Calculated properties

Within r2SCAN meta-GGA, Ba5GeBr5 [C2/m, no. 12] is found to have a shear modulus of 10 GPa and a Young's modulus of 27 GPa.
Within r2SCAN+rVV10, BiScS2 [R-3m, no. 166] is found to have a shear modulus of 21 GPa and a Young's modulus of 57 GPa.
Within r2SCAN+rVV10, Ag2HgSnSe3S [Cm, no. 8] is found to have a shear modulus of 11 GPa and a Young's modulus of 31 GPa.
RbNaCd3O4 [Cm, no. 8] was studied in r2SCAN meta-GGA, where its shear modulus equals 19 GPa and its Young's modulus equals 51 GPa.
LuAl3C3 [Pbca, no. 61] was studied in r2SCAN meta-GGA, where its shear modulus equals 152 GPa and its Young's modulus equals 353 GPa.
Within r2SCAN meta-GGA, ScRuGe [P-62m, no. 189] is found to have a shear modulus of 91 GPa and a Young's modulus of 229 GPa.
NiZnGa [P6_3/mmc, no. 194] was studied in r2SCAN meta-GGA, where its shear modulus equals 44 GPa and its Young's modulus equals 120 GPa.
Within r2SCAN meta-GGA, RbSb2Se4 [P-1, no. 2] is found to have a shear modulus of 9 GPa and a Young's modulus of 21 GPa.
Within r2SCAN meta-GGA, Er3AsS2 [P-3m1, no. 164] is found to have a shear modulus of 60 GPa and a Young's modulus of 150 GPa.
Within r2SCAN meta-GGA, ScCo2 [Fd-3m] (no spin) is found to have a shear modulus of 71.6 GPa and a Young's modulus of 189 GPa.
Ag2MgGeTe4 [I-4, no. 82] was studied in r2SCAN meta-GGA, where its shear modulus equals 14 GPa and its Young's modulus equals 37 GPa.
Hf4BN2 [C2/m, no. 12] was studied in r2SCAN meta-GGA, where its shear modulus equals 124 GPa and its Young's modulus equals 305 GPa.
Sr2F5 [Ibam, no. 72] was studied in r2SCAN meta-GGA, where its shear modulus equals 39 GPa and its Young's modulus equals 99 GPa.
CsCuZrSe3 [Cmcm, no. 63] was studied in r2SCAN meta-GGA, where its shear modulus equals 24 GPa and its Young's modulus equals 59 GPa.
double perovskite Ba2MnMoO6 [Fm-3m, no. 225] was studied in r2SCAN meta-GGA, where its shear modulus equals 67 GPa and its Young's modulus equals 173 GPa.
Within r2SCAN+rVV10, InAlSb2 [I-42d] is found to have a shear modulus of 27 GPa and a Young's modulus of 69 GPa.
Gd3Si2O8Br [Ima2, no. 46] was studied in r2SCAN meta-GGA, where its shear modulus equals 53 GPa and its Young's modulus equals 137 GPa.
Within r2SCAN meta-GGA, Y2CuGe4O12 [P-1, no. 2] is found to have a shear modulus of 43 GPa and a Young's modulus of 114 GPa.
alpha-vanadia was studied in r2SCAN+rVV10, where its shear modulus equals 40 GPa and its Young's modulus equals 102 GPa.
Fe3Al2Si3 [P-1, no. 2] was studied in r2SCAN meta-GGA, where its shear modulus equals 132 GPa and its Young's modulus equals 321 GPa. Experiment gives Fe3Al2Si3 (P-1) a shear modulus of 102 GPa (polycrystal, 98% dense, ultrasonic sound velocities) and a Young's modulus of 249 GPa (polycrystal, 98% dense, ultrasonic sound velocities).
Pd3AgBi [P21/m] was studied in r2SCAN meta-GGA, where its shear modulus equals 27 GPa and its Young's modulus equals 76 GPa.
Within r2SCAN meta-GGA, W2O4(PO4) [P2_12_12_1, no. 19] is found to have a shear modulus of 81 GPa and a Young's modulus of 194 GPa.
Within r2SCAN+rVV10, Ag2In2TeS3 [C2, no. 5] is found to have a shear modulus of 13 GPa and a Young's modulus of 37 GPa.
Within r2SCAN meta-GGA, 6H hexagonal perovskite Ba3SrTa2O9 is found to have a shear modulus of 39 GPa and a Young's modulus of 102 GPa.